Simulation summary

compound; symmetry; system; theory; remark; result; measured
Pu₂In₃Bi₃; Pmmm; -; r2SCAN; -; "density 10.94 g cm⁻³; formation energy ΔEcp relative to the most competing phases 12 meV atom⁻¹; cohesive energy per atom 3.00 eV atom⁻¹; D(EF) 0.64 per eV per atom"; -
Sr7In3O2; Cmmm; -; r2SCAN; -; B0 40 GPa; -
IrSb₂; Pa3̄; elements: metals; r2SCAN; -; lowest energy change on exchanging the positions of two dissimilar atoms 1.55 eV; -
CdC2N4H8S2Br2; Pnma; (210) surface; r2SCAN+rVV10; -; E_surf 0.2 J/m^2; -
chalcopyrite BeSnAs₂; -; -; HSE06; -; "calculated Eg^dir 1.54 eV; calculated band gap in the presence of spin-orbit coupling 1.21 eV"; -
Mg₂NiIrO₆; P2₁/c; -; r2SCAN; -; "density 6.73 g cm⁻³; formation energy ΔEcp relative to the most competing phases 89 meV atom⁻¹; cohesive energy per atom 4.93 eV atom⁻¹; D(EF) 0.05 per eV per atom"; -
CaGaN (001); P4/nmm; -; r2SCAN; on (001), next to Ca and N; r2SCAN dissociative adsorption energy of H₂ (adjacent fragments) 0.02 eV; -
Li4CrO5; C2/c; -; HSE06; -; calculated bandgap 2.5 eV; -
MnGe₂Se₄ (100); Pnma; -; r2SCAN; -; ionization energy 5.0 eV; -
Er₂FeGa₈; P4/mmm; -; r2SCAN; 4f moments left out; "highest magnetic moment on any atom 2.01 μB; net magnetization 0.00 T; abs((N_↑ − N_↓)/(N_↑ + N_↓)) at EF 0.00 %"; -
Ti₄GeSi₃; P2₁/m; iridium dissolved at low concentration; r2SCAN; -; "enthalpy of solution of Ir 0.23 eV; solution enthalpy ΔH_sol of Ir at the solid solubility limit 1.86 eV; volume change per Ir solute atom 4.1 Å^3"; -
Pt₇SnSi₂ (001); I4/mmm; -; r2SCAN; on the Pt side of (001), next to Pt; "activation barrier Ea for H₂S(ads) dissociation calculated with the r2SCAN functional 0.05 eV; r2SCAN dissociative adsorption energy of H₂S (adjacent fragments) -1.89 eV; transition-state energy ETS for dissociative adsorption of H₂S (r²SCAN) -0.893 eV"; -
gallium leucite (KGaSi₂O₆); -; -; r2SCAN+rVV10; with most of the surface rearranged; "area-averaged γ of the equilibrium crystal shape (ECS) 1.08 J/m^2; fraction of the Wulff shape covered by the predominant {hkl} family 27 %; equilibrium morphology flatness 1.1; degree of elongation of the equilibrium particle shape 1; equilibrium crystal shape (ECS) sphericity Ψ 0.914; formation energy ΔEf for a 5 nm crystallite -2.605 eV atom⁻¹"; -
PdPt₇; Fm3̄m; -; r2SCAN; -; volume per atom 15 Å^3/atom; -
antifluorite Mg2Ge; Fm-3m; -; HSE06; -; calculated Eg^dir 1.75 eV; smallest direct gap = 1.6 eV (fluorite, Γ15 to Γ1 transition, from optical spectra)
Ba₂Zn₂(PO₄)₂(SeO₃); P2₁/c; -; r2SCAN; -; magnetization M 0.0 Bohr magnetons per atom; -
tungsten sulfoselenide; P3̄m1; -; HSE06; -; calculated bandgap 1.4 eV; WSeS (P3m1): optical gap = 1.84 eV (film, 1 layer, photoluminescence band centre)
zinc-blende InAs; F-43m; Mg on In's site; the study of a defect (r2SCAN+rVV10, against HSE06's band edges); -; defect formation energy for a midgap Fermi level, minimized over the allowed atomic chemical potentials 0.60 eV; -
Ca₂Pd₄As₃; I4̄m2; -; r2SCAN; -; B0 98 GPa; -
CaNiO2; R-3m; neutral O vacancy, O-rich; r2SCAN+U; -; energy of formation 6.2 eV; -
ScVC₂; R3̄m; -; r2SCAN; -; B0 236 GPa; -
Sc2VAl3; R-3m; -; PBEsol; -; "modulus of elasticity in shear 73 GPa; Young's modulus E 175 GPa"; -
Ir₈As₂₃P (100); Pm; -; r2SCAN; may be polar; E_surf 1.3 J/m^2; -
chrome carbide; Cmcm; without spin polarization; r2SCAN+rVV10; -; calculated bandgap 0.0 eV; Cr3C2 (Pnma): band gap = 0 eV (metallic, no gap)
CaHfIr₂ (001); P4/mmm; -; PBEsol; -; E_surf 1.2 J/m^2; -
BaIrAs (210); P2₁3; -; r2SCAN+rVV10; -; E_surf 1.1 J/m^2; -
Sb₂AsS₂; C2/m; -; r2SCAN+D4; -; E_f -0.2 eV atom⁻¹; -
Ba₂Ca₂Bi₃; Fdd2; -; r2SCAN+rVV10; -; "density 6.29 g cm⁻³; formation energy ΔEcp relative to the most competing phases 80 meV atom⁻¹; cohesive energy per atom 3.42 eV atom⁻¹; D(EF) 0.87 per eV per atom"; -
Zr₁₅IrO₃₂; P1; -; r2SCAN; -; B0 214 GPa; -
Mo₃Se₄; R3̄; -; r2SCAN+rVV10; -; "modulus of elasticity in shear 21 GPa; Young's modulus E 54 GPa"; -
ZrTaNi₆ (011); Pmma; without spin polarization; r2SCAN; -; E_surf 2.3 J/m^2; -
ScSbTe₃; P2₁/m; -; r2SCAN+rVV10; -; magnetization M 0.0 Bohr magnetons per atom; -